Crystal; Symmetry; System; Method; Remark; Calculated band gap [eV]; lab value
Ca3PSb; No. 59; -; PBEsol+D3(BJ); -; 0.8; -
MnFe2Si; Fm-3m; -2% biaxial strain in the (001) plane; HSE06 hybrid DFT; -; 0.0; -
SnZnSeTe; No. 160; -; HSE06 hybrid DFT; -; 0.6; -
Ca3SiO; No. 74; -2% strain applied along the [100] axis; GW (G₀W₀@r²SCAN); -; 0.9; unstrained Ca3SiO (Imma): band gap = 0.87 eV (powder, diffuse reflectance)
C14H8Se2; No. 61; -; N12; -; 2.7; -
TlFeSe2; No. 12; -3% strain applied along the [010] axis; HSE03; "not the ground state; doubtful"; 0.0; unstrained TlFeSe2 (C2/m): band gap = 0.68 eV (electrical conductivity vs temperature)
Nb2BiN6; No. 12; in the Nb2BiO6 lattice; HSE06 hybrid DFT; -; 0.0; -
carbon diselenide (CSe2); No. 62; P = 8 GPa; HSE06+D3; -; 1.4; -
Cd4OS3; No. 31; -3% strain applied along the [100] axis; HSE06 hybrid DFT; -; 1.7; -
BaIn6Si2; No. 123; -; r²SCAN+SOC; -; 0.0; -
B5N4Sb; No. 44; -; GGA-PBEsol; -; 0.0; -
LaY2O4; No. 63; biaxially strained by +1.5% in the (001) plane; HSE06 hybrid DFT; -; 0.0; -